compound & space group & system & method & remark & calculated energy gap [eV] & measured \\
\hline
rhombohedral ZnCuPdLa & #160 & -3.6% biaxial strain in the (11-20) plane, other dimensions held & optB88-vdW & - & 0.0 & - \\
tetragonal SnAg$_2$MgTe$_4$ & #82 & -1.2% uniaxial strain along [100] & PBE0 & - & 1.7 & - \\
orthorhombic Sn$_2$VTiO$_8$ & #71 & - & HSE03 & - & 2.7 & - \\
orthorhombic Ta$_2$Sr$_2$O$_7$ & #63 & at 20 GPa & HSE06 & - & 4.1 & Ta2Sr2O7 (Cmcm) at ambient pressure: band gap 4.6 eV (powder) \\
GaAl2PAs2 & I-4m2 & +1.2% biaxial strain in the (001) plane & HSE06 & - & 2.0 & - \\
rock-salt ScS & - & - & revTPSS & - & 0.0 & band gap 0 eV (metallic, no gap) \\
monoclinic Ti$_2$CaSe$_5$ & #5 & - & r²SCAN+rVV10 & - & 0.0 & - \\
CdMnTe2 & Pmm2 & - & HSE06 & not the ground state & 1.6 & CdMnTe2 (alloy, F-43m): band gap 2.2 eV (293 K, optical absorption edge) \\
tetragonal ordered Ru$_2$NiAl$_{1.5}$Ga$_{1.5}$ & #139 & - & WC & - & 0.0 & - \\
orthorhombic CdTe & #59 & - & AM05 & - & 0.7 & CdTe (F-43m): band gap 1.4 eV (p-type electrode) \\
PF3 & Ama2 & - & DD-RSH-CAM & - & 10.9 & - \\
Zr2Sb2S & I4/mmm & - & HSE06 & - & 0.0 & - \\